First-principles data

Formula & Space group & System & Functional & Atomic volume [A^3/atom] & expt. \\
\hline
Na2Te & Fm-3m & -2% uniaxial strain along [001] & PBE & 32.4 & unstrained Na2Te (Fm-3m): volume = 32.60 Å³/atom (diffraction) \\
B1 cadmium oxide & - & - & r2SCAN & 13.2 & volume = 12.94 Å³/atom (diffraction) \\
InGa$_{2}$AlP$_{4}$ & I$\bar{4}$2m & - & PET-OMAD-S (machine-learned potential) & 21.4 & - \\
hexagonal lanthanum oxysulfide & P$\bar{3}$m1 & 8 GPa & PBEsol & 18.0 & La2O2S (P-3m1) at ambient pressure: volume = 19.70 Å³/atom (diffraction) \\